{"formula": "CuSO4·H2O", "sg": "P-1", "xc": "r²SCAN", "atomic volume [Å³/atom]": 9.8, "lab value": "volume = 9.69 Å³/atom (100 K, diffraction)"}